[revPBE] galena (PbS) in No. 225, ε_[001] = -1.2%, uniaxial (remark: doubtful: the differences between the cells may be largely numerical noise or rounding; without LO-TO splitting): highest zone-center phonon = 76 cm⁻¹; vs experiment: unstrained PbS (Fm-3m): highest zone-centre phonon = 65 cm⁻¹ (at 300 K)
[MACE-MPA-0+D3(BJ) (machine-learned potential)] O6 Sn1 Sr2 Zr1 in No. 83: lowest optical phonon at the zone centre (negative if imaginary) = 49.02 cm⁻¹
[LAK] Cr1 Fe1 Hg1 Zn1 in No. 99, 8 GPa (remark: not the ground state): magnetic moment = 1.49 μB per atom
[DFT (PBEsol)] P5 Sn1, 2D slab: work function = 4.88 eV
[DFT (PBE)] Fe1 Mn1 Ni5 Pt1 in No. 74: magnetic moment = 1.25 μB per atom
[r2SCAN meta-GGA] Ag2 Cu1 Sn1 in No. 156: lattice constant a = 3.086 Å, lattice constant c = 26.52 Å, density = 9.068 g/cm³, mean distance to the nearest neighbour = 2.740 Å, shortest distance from Sn to its first shell of neighbours = 2.735 Å, longest distance from Sn to its first shell of neighbours = 3.089 Å
[MACE-MPA-0 (machine-learned potential)] MgZn5O6 in Cm: lowest optical phonon at the zone centre (negative if imaginary) = 92.41 cm⁻¹
[HSE06 hybrid DFT] Hg1 O4 S1 in No. 31: calculated band gap = 3.19 eV; vs experiment: band gap = 4.13 eV (298 K, UV-Vis-NIR transmittance)